DFT results

compound & space group & system & experiment & functional & remark & result \\
\hline
ordered Zn$_{0.75}$Cd$_{0.25}$Se & P$\bar{4}$3m & - & - & LDA & doubtful: it includes the strain energy of another functional's geometry & energy of mixing ΔE$_{mix}$ (reference states: ZnSe and CdSe, both in space group F$\bar{4}$3m) 12.10 meV atom⁻¹ \\
wurtzite ZnSe & P6$_3$mc & at 2 GPa & ZnSe (P63mc) at ambient pressure: volume 22.39 Å³/atom (diffraction) & PET-OMAD-S (machine-learned potential) & - & volume per atom 21.7 Å^3/atom \\